DFT results

Formula & Space group & Case & Functional & V/N [Å^3/atom] & measured \\
\hline
ScSi2VO8 & I-4m2 & - & LDA & 9.6 & - \\
trigonal Ag2ZnSiSe4 & P-3m1 & - & PBE+D3(BJ) & 22.3 & - \\
hexagonal InAlO3 & P6_3/mmc & at p = 4.5 GPa & PBE+D3 & 11.0 & - \\
CrW3C2N2 & Fmm2 & -2.4% biaxial strain in the (001) plane & GGA-PBEsol & 9.3 & - \\
trigonal Lu2Bi2AsCl & P3m1 & at p = 2 GPa & PBE+D3(BJ) & 26.2 & - \\
orthorhombic WMnO4 & Cmmm & - & GGA-PBE & 11.3 & WMnO4 (P2/c): volume 11.58 Å³/atom (diffraction) \\
Cu2NiTi3S8 & R-3m & +0.8% biaxial strain in the (0001) plane & CHGNet 0.3.0 (machine-learned potential) & 17.6 & - \\
cubic In & Im-3m & - & MACE-MPA-0 (machine-learned potential) & 27.5 & In (I4/mmm): volume 26.02 Å³/atom (diffraction) \\